First-principles data

- tetragonal Li₂InGaTe₄ in I4̄, No. 82: LDA polycrystalline longitudinal sound velocity 3.079 km s⁻¹, transverse wave speed cT in a polycrystalline solid 1.565 km s⁻¹, Debye temperature (elastic) 168.7 K
- rock salt NaBr in Fm3̄m, No. 225: PBEsol D_calc 3.303 g cm⁻³, mean distance to the closest neighbouring atom 2.957 Å, lattice parameter a 5.915 Å, mean Br-site bond distance (CN = 6) 2.957 Å; vs experiment: density = 3.2 g/cm³ (NaCl structure), a = 5.977 Å (NaCl structure, 299 K)
- face-centered cubic Pt: r2SCAN (remark: doubtful) room-temperature resistivity 10.5 micro-ohm cm; vs experiment: resistivity = 9.81 μΩ cm (273 K, bulk metal)
- trigonal AlNbCO in P3m1, No. 156: vdW-DF-C09 (remark: doubtful: it includes the strain energy of another functional's geometry) E_form -0.99 eV/atom
- B11 TiAu in P4/nmm: PBEsol (remark: without LO-TO splitting) ω_max(Γ) 289 cm-1
- cubic ordered PbSe₀.₂₅S₀.₇₅ in Pm3̄m, No. 221: LDA atomic volume 25.6 Å^3/atom
- B2 BePd in Pm3̄m, No. 221: PBEsol bulk modulus B 193 GPa
- cubic CdTe: LAK atomic volume 37.5 Å^3/atom; vs experiment: volume = 34.01 Å³/atom (diffraction)
- rock salt BaSe in Fm3̄m, No. 225, uniaxial [111] strain of -2%: PBEsol lattice parameter a 6.551 Å, D_calc 5.112 g cm⁻³, mean distance to the closest neighbouring atom 3.276 Å, smallest first-neighbour distance of barium 3.276 Å, maximum first-shell bond length around barium 3.276 Å, mean lateral strain ε_lat 0.670 %; vs experiment: unstrained BaSe (B1, Fm-3m): density = 5.02 g/cm³; unstrained BaSe (Fm-3m): a = 6.6 Å
- rhombohedral Ba₂LaTaO₆ in R3̄, No. 148: PBEsol (remark: without LO-TO splitting) ω_max(Γ) 775 cm-1
- delafossite CuGaO₂ in R3̄m, No. 166, +3.6% axial strain along [0001] at fixed cross-section: HSEsol calculated VBM–CBM gap 2.11 eV; vs experiment: unstrained CuGaO2 (R-3m): band gap = 2.55 eV (powder, optical absorption)
- WC-type NbN in P6̄m2, No. 187, +1% isotropic strain within the (112̄0) plane: PBEsol (remark: doubtful) EPC constant λ 0.098, electron MFP at room temperature 22.57 nm; vs experiment: unstrained NbN (Fm-3m): electron–phonon coupling constant = 0.906 (by McMillan's formula)
- tetragonal TaRuAgAl in I4̄m2, No. 119: PBEsol minimum optical phonon frequency ω_min at the Γ point (imaginary modes negative) 102.5 cm-1
- trigonal PbGaSnH in P3m1, No. 156: PBEsol E_form 0.14 eV/atom
- L12 Ni3Ge in Pm-3m, at 8 GPa: SevenNet-0 (machine-learned potential) (remark: without LO-TO splitting) ω_max(Γ) 256 cm-1
- zinc blende BP in F4̄3m, No. 216, -1.5% isotropic strain within the (111) plane: PET-MAD-S 1.6 (machine-learned potential) average lattice thermal conductivity at room temperature 538.0 W/mK, phonon thermal conductivity κph in the plane normal to c at room temperature 542.7 W/mK, lattice contribution to the c-axis thermal conductivity at room temperature 528.5 W/mK, Tr(κL)/3 at room temperature with zero isotopic mass variance 599.0 W/mK; vs experiment: unstrained BP (F-43m): thermal conductivity = 350 W/(m K) (300 K), thermal conductivity = 490 W/(m K); unstrained BP (zincblende, F-43m): thermal conductivity = 4.6 W/(cm K)